monoclinic HfRuI4Br2 (space group #12) by rVV10 (remark: doubtful) -> me* 0.81 m_e
Cu2ZnGeS3Te (space group Cm), +4.5% shear strain between [001] and [010] by HSE06 -> computed band-gap energy 1.2 eV
hexagonal lithium peroxide (space group #194) by DD-RSH-CAM -> computed direct gap Eg,dir 7.003 eV; vs expt.: optical gap 3.0 eV (powder, 295 K, UV/Vis diffuse reflectance)
trigonal magnesium mercury zinc sulfide MgHg2Zn3S6 (space group #156), under 1 GPa pressure by DD-RSH-CAM -> computed direct gap Eg,dir 2.378 eV
tetragonal ordered CdSe0.5Te0.5 (space group #115) by PBEsol -> computed direct gap Eg,dir 0.368 eV
tetragonal Zr-Mo-Au compound Zr3MoAu2 (space group #123) by PET-OMat-S (machine-learned potential) -> E_f -0.4 eV per atom
CoTiNi2N (space group P4/mmm), on the lattice of CoPtNi2N by r2SCAN (remark: doubtful) -> computed band-gap energy 0.0 eV
monoclinic ordered BeSnP0.5As1.5 (space group #5), +1.5% isotropic strain within the (001) plane by PBEsol -> computed band-gap energy 0.6 eV
ferroelectric lithium niobate, +0.5% isotropic strain within the (11-20) plane by r2SCAN -> atomic volume 11 A^3/atom; vs expt.: unstrained LiNbO3 (R3c): volume 10.62 Å³/atom (diffraction)
tetragonal iron tin silicide FeSnSi (space group #139) by r2SCAN -> magnetic moment 0.4 μB/atom
tetragonal Pt-Ni-Al compound PtNi2Al (space group #119) by PBEsol -> atomic volume 12 A^3/atom
trigonal tin platinum sulfide SnPtS4 (space group #164), +4.5% uniaxial strain parallel to [1-100] by SCAN0 -> computed band-gap energy 2.1 eV